DFT results

| Formula | Symmetry | Functional | Mean atomic volume [Å³ per atom] | experimental value |
|---|---|---|---|---|
| AuAsI | Cmcm | r²SCAN+rVV10 | 29.1 | - |
| rutile (TiO2) | - | r²SCANh | 10.3 | volume = 10.39 Å³/atom (300 K, diffraction) |
| Lu5 Te7 | C2/m, monoclinic | DFT (r2SCAN) | 30.5 | - |
| In3GaBi4 | P-43m | r²SCAN+rVV10 | 36.2 | - |
| Ca2ZnAs2 | Ibam | DFT (r2SCAN) | 23.6 | - |
| Hf2 N2 Zr1 | P-3c1, trigonal | DFT (r2SCAN) | 14.0 | - |
| P1 S4 Sc5 | Immm, orthorhombic | r²SCAN+rVV10 | 17.7 | - |
| CdGaON | Pca21 | hybrid DFT (HSE06) | 13.4 | - |